Simulation summary

double perovskite Ba₂InSbO₆ | DFT-HSE06 | theoretical smallest direct gap 2.711 eV
orthorhombic As1 B4 P2 Sb1 [Amm2], at 2.5 GPa | PBEsol on HSE06 bands with spin–orbit coupling (remark: doubtful) | directionally averaged electron mobility at 300 K 775.1 cm2/V·s | μh (300 K, directional average) 2474 cm2/V·s
Rh2CuAl [P4/mmm] | MACE-MPA-0 (machine-learned potential) | elastic stiffness coefficient c44 124.3 GPa | ν_VRH 0.294 | longitudinal sound speed in the polycrystalline material 5.791 km/s | polycrystalline transverse sound velocity 3.130 km/s | elastic Debye temperature θD 438.3 K
tetragonal Ge2 La1 Ni1 Si1 [I4mm] | DFT-HSE06 (remark: doubtful: it includes the strain energy of another functional's geometry) | heat of formation -0.67 eV per atom
hexagonal Pt3 Rh1 [P6̄m2] | PBEsol+SOC | density of states within about 0.2 eV of the Fermi energy 1.760 states/eV per atom
CsNO3 [R3m] | DFT-PBEsol | heat of formation -1.14 eV per atom [lab value: CsNO3 (P31): formation enthalpy -118.11 kcal/mol (298 K)]
orthorhombic Ag1 Au4 Sn3 [Pmm2] | DFT-HSE06 | mean atomic volume 22.2 A^3/atom
cubic Co1 Ni4 Zr1 [F4̄3m], at 2.5 GPa | DFT-PBEsol | theoretical band gap 0.00 eV
monoclinic Ge2 S1 Sb1 Sc1 Se4 [Cm] | DFT-HSE06 | maximum zone-centre phonon frequency ω_max of the modelled cell 278.0 cm^-1
ScZrV2Sb2 [I4mm] | rev-vdW-DF2 | mean atomic volume 19.3 A^3/atom
Pt2Mo-type VNi₂, +1.6% biaxial strain in the (010) plane, other dimensions held | MEAM (force field) (remark: doubtful: it relaxed to a cell whose proportions differ from the given one's by over 8%; without LO-TO splitting) | ω_max(Γ) 361 cm^-1
orthorhombic Au1 Ga2 Sn1 Sr1 [Imm2] | DFT-PBEsol | density of states within about 0.2 eV of the Fermi energy 0.288 states/eV per atom | G_VRH 21.69 GPa | E_VRH 58.42 GPa | polarization-averaged intraband plasma energy 4.721 eV | direction-averaged resistivity scaling figure of merit (ρ0λ) 18.49 10⁻¹⁶ Ω m² | ν_VRH 0.346
trigonal Cs1 F6 Hg1 Rb1 [P3m1] | r2SCAN+rVV10 | theoretical band gap 0.00 eV
tetragonal Ni1 Ru2 Y3 [P4/mmm] | PET-OMat-S (machine-learned potential) (remark: without LO-TO splitting) | ω_max(Γ) 206 cm^-1
rhombohedral Ge1 Mg1 N2 [R3m] | HSE06+D3(BJ) | theoretical smallest direct gap 1.528 eV [lab value: Ge1 Mg1 N2 (Pna21): band gap 4.28 eV (film, optical transmittance)]
trigonal S4 Se2 Sn2 Zr1 [P3m1], at 3 GPa | rVV10 | minimum optical phonon frequency ω_min at the Γ point (imaginary modes negative) 30.22 cm^-1
rhombohedral Ba1 F6 Sn1 [R3̄m], +1% uniaxial strain along [11-20] | DFT-PBEsol | mean atomic volume 15.1 A^3/atom
t-HfO₂ | MS0 | theoretical band gap 5.19 eV [lab value: HfO2 (phase not stated): band gap 5.78 eV]
tetragonal Ga1 Pd8 [I4/mmm] | DFT-r2SCAN | mean atomic volume 14.8 A^3/atom
monoclinic Al1 As2 Ga2 In1 N2 [Pm], at 2 GPa | DFT (LDA) | mean atomic volume 16.6 A^3/atom
hexagonal Al1 C2 In1 Zr4 [P6̄m2] | PET-MAD-S 1.6 (machine-learned potential) | minimum optical phonon frequency ω_min at the Γ point (imaginary modes negative) 62.00 cm^-1
La2AgIn3 [P3m1] | DFT-PBEsol | bulk modulus K 61 GPa
trigonal Cd1 Mg1 S3 Zn1 [P3m1] | DFT-PBEsol | εs 8.5
monoclinic Br3 Ir1 [C2/m] | DFT-HSE06 | theoretical band gap 2.76 eV